compound & symmetry & case & experimental value & functional & remark & result \\
\hline
ordered In0.75Ga0.25 & Fm-3m, no. 225 & - & - & DFT-PBE & doubtful: the k-mesh, or the interpolation on it, may be too coarse & density of states within about 0.2 eV of the Fermi level 0.475 states/eV per atom; mean Fermi velocity 9.235 10⁵ m/s \\
ordered Sn0.4Ge0.2Si0.4 & Imm2, no. 44 & [100] axis strained uniaxially by -1.2% & - & PET-OMAD-S (machine-learned potential) & - & energy relative to the unstrained cell 0.764 meV/atom; uniaxial stress, positive in tension -0.787 GPa \\
RbKAl2Br8 & Cmmm & - & - & rVV10 & without LO-TO splitting & top optical phonon 300 cm-1 \\
B2 MnRh & - & under biaxial strain of +2% in the (001) plane & unstrained MnRh (Pm-3m): volume 14.10 Å³/atom (diffraction) & MACE-MPA-0 (machine-learned potential) & - & volume 14 Å³/atom \\
Al1 Ga2 Lu1 O6 & R3, no. 146 & - & - & MACE-MPA-0 (machine-learned potential) & - & lowest optical phonon at the zone centre (negative if imaginary) 139.1 cm⁻¹ \\
Hf1 Mo1 N3 Zr1 & P3m1, no. 156 & ε_biax = +2.4% in the (0001) plane, all other strains zero & - & DFT (LDA) & - & mean distance to the nearest neighbour 2.214 Å; shortest distance from Zr to its first shell of neighbours 2.256 Å; longest distance from Zr to its first shell of neighbours 2.328 Å \\
ordered Mg0.25Zn0.75O & P3m1, no. 156 & under biaxial strain of -1.2% in the (0001) plane & Mg0.25Zn0.75O (alloy, wurtzite, P63mc): band gap 3.8 eV (film, 300 K, optical absorption) & HSE06@PBE & - & calculated smallest direct gap 2.986 eV \\
GaAl3O6 & Cm & - & - & DFT (LDA) & - & mean electron mass 0.36 m_e \\
Pt1 Si1 Zr1 & P4_2/mmc, no. 131 & - & - & DFT-PBEsol & - & density of states within about 0.4 eV of the Fermi level 0.637 states/eV per atom; energy relative to the F-43m order 446.4 meV/atom \\
La2 Mn1 S6 Ti1 & Fm-3m, no. 225 & - & - & DFT-PBEsol & - & net moment 0.3 μB/atom \\
ordered Zr0.25Ti0.75GeSi & C2, no. 5 & ε = +1% along [001], all other strain components zero & - & DFT-r2SCAN & - & density of states within about 0.4 eV of the Fermi level 0.349 states/eV per atom; energy relative to the unstrained cell 1.557 meV/atom; uniaxial stress, positive in tension 3.363 GPa \\
Ni1 Pt1 Si4 Ta2 & Pm, no. 6 & - & - & DFT-PBE & - & density of states within about 0.2 eV of the Fermi level 0.502 states/eV per atom \\